Compound	Symmetry	Method	Cell volume per atom [Å³/atom]	measured
Heusler Co2TiAl	Fm-3m	DFT (PBEsol)	12.0	-
K2Ce(PO4)2	I41/amd	revPBE+D3	16.3	volume = 15.86 Å³/atom (diffraction)
SrIn2As2	P63/mmc	r²SCAN+D3	28.0	-
B2 PdAl	Pm-3m	r²SCANh	14.1	-
NbF5	C2/m	vdW-DF2	14.8	volume = 14.72 Å³/atom (diffraction)
Ba4B11O20F	Cmc21	HSEsol	11.9	volume = 12.04 Å³/atom (296 K, diffraction)
KGaSnSe4	I222	r²SCANh	31.8	-
stannite-type Cu2ZnGeSe4	-	DFT (PBEsol)	21.4	volume = 21.73 Å³/atom (diffraction)
rock-salt TbN	-	DFT (r2SCAN)	14.9	volume = 15.01 Å³/atom (diffraction)
monazite-type CePO4	-	DFT (PBEsol)	12.4	volume = 12.50 Å³/atom (diffraction)
LuFe2O4	R-3m	optB86b-vdW	12.0	volume = 12.34 Å³/atom (diffraction)
demicheleite-(Br) (BiSBr)	-	PBE0	30.3	volume = 26.00 Å³/atom (diffraction)
IrGe	Pnma	r²SCAN+rVV10	15.4	volume = 15.37 Å³/atom (diffraction)
tetragonal CsAuCl3 perovskite	I4/mmm	vdW-DF3-opt2	29.2	volume = 30.49 Å³/atom (diffraction)
Mo2BC	Cmcm	DFT (PBEsol)	10.2	-
SiS2-type BeBr2	-	vdW-DF3-opt2	25.7	volume = 26.77 Å³/atom (diffraction)